Calculated properties

We ran DFT (PBE) on EuGdO2Br in #12 and found that its largest atomic moment is 6.72 μB, its magnetisation is 0.00 T, its size of the spin polarisation at Fermi level is 100 % and its lead of parallel spins over the best other order is -23 meV per magnetic atom.

We ran DFT (r2SCAN) on MnP in #225 and found that its largest atomic moment is 3.77 μB, its magnetisation is 1.44 T, its size of the spin polarisation at Fermi level is 49 % and its lead of parallel spins over the best other order is 5.1 meV per magnetic atom. Measurements on MnP (Pnma) find an ordered moment of 1.29 μB (for Mn) and a saturation moment per atom of 0.6 μB.

When Hf3Ti2Ga4 in #193 is calculated with DFT (r2SCAN), the largest atomic moment is 0.85 μB, the magnetisation is 0.20 T, the size of the spin polarisation at Fermi level is 8 % and the lead of parallel spins over the best other order is 9 meV per magnetic atom.

We ran DFT (r2SCAN) on RbK2Fe2S4 in #63 and found that its largest atomic moment is 3.40 μB, its magnetisation is 0.00 T and its lead of parallel spins over the best other order is -153 meV per magnetic atom.

We ran DFT (r2SCAN) on Cu(NO3)2 in P21/c and found that its largest atomic moment is 0.64 μB, its magnetisation is 0.00 T and its lead of parallel spins over the best other order is -30 meV per magnetic atom.

When Gd3CSe2F in P63/mmc is calculated with DFT (PBE), the largest atomic moment is 6.89 μB, the magnetisation is 0.57 T and the lead of parallel spins over the best other order is -3 meV per magnetic atom.

We ran DFT (r2SCAN) on Ti2Al in Cmmm and found that its largest atomic moment is 0.74 μB, its magnetisation is 0.37 T, its size of the spin polarisation at Fermi level is 19 % and its lead of parallel spins over the best other order is 10 meV per magnetic atom.

When NaMnAs in #129 is calculated with DFT (r2SCAN), the largest atomic moment is 3.96 μB, the magnetisation is 0.00 T and the lead of parallel spins over the best other order is -461 meV per magnetic atom. In experiments on it, the ordered moment is 4.01 μB (powder, for Mn, 14 K, neutron diffraction).

We ran r²SCAN+U on Mn2VF6 in #146 and found that its largest atomic moment is 4.23 μB, its magnetisation is 0.65 T and its lead of parallel spins over the best other order is -16 meV per magnetic atom.

When RbCuCl3 in #140 is calculated with r²SCAN+rVV10, the largest atomic moment is 0.43 μB and the magnetisation is 0.00 T.

When CuMoO4-III in P-1 is calculated with DFT (r2SCAN), the largest atomic moment is 0.65 μB, the magnetisation is 0.00 T and the lead of parallel spins over the best other order is -22 meV per magnetic atom.

We ran DFT (r2SCAN) on RbMn2NTe in #107 and found that its largest atomic moment is 3.54 μB, its magnetisation is 0.00 T and its lead of parallel spins over the best other order is -448.4 meV per magnetic atom.

When perovskite GdCrO3 is calculated with DFT (PBE), the largest atomic moment is 6.78 μB, the magnetisation is 0.00 T and the lead of parallel spins over the best other order is -49 meV per magnetic atom.

When K3Cr4O12 in #146 is calculated with r²SCAN+U, the largest atomic moment is 2.39 μB, the magnetisation is 0.00 T and the lead of parallel spins over the best other order is -2 meV per magnetic atom.

We ran DFT (r2SCAN) on Sr2ScRuO6 in C2/m and found that its largest atomic moment is 1.54 μB, its magnetisation is 0.00 T and its lead of parallel spins over the best other order is -62 meV per magnetic atom. In the lab, Sr2ScRuO6 (P21/c) shows an ordered moment of 1.97 μB (for Ru, 3 K, neutron powder diffraction).

We ran DFT (r2SCAN) on KCu2Mo2Cl9 in #174 and found that its largest atomic moment is 1.74 μB and its magnetisation is 0.00 T.